Computed values

| Crystal | Space group | Case | measured | Theory | Remark | Result |
|---|---|---|---|---|---|---|
| PtTa2 | No. 139 | - | - | AM05 | - | density of states within about 0.2 eV of the Fermi energy 0.959 states/eV per atom; mean carrier speed at the Fermi energy 3.903 10⁵ m/s |
| Co3ScB2 | No. 191 | +2% uniaxial deformation along [11-20] | unstrained Co3ScB2 (P6/mmm): volume 10.23 Å³/atom (diffraction) | TM | - | V/N 10.1 Å³/atom |
| AlTa5 | No. 65 | - | - | PBEsol | - | density of states within about 0.4 eV of the Fermi energy 0.943 states/eV per atom |
| Mn2CaP2 | No. 164 | +1.5% uniaxial deformation along [0001] | - | HISS | doubtful | computed E_g 0.54 eV |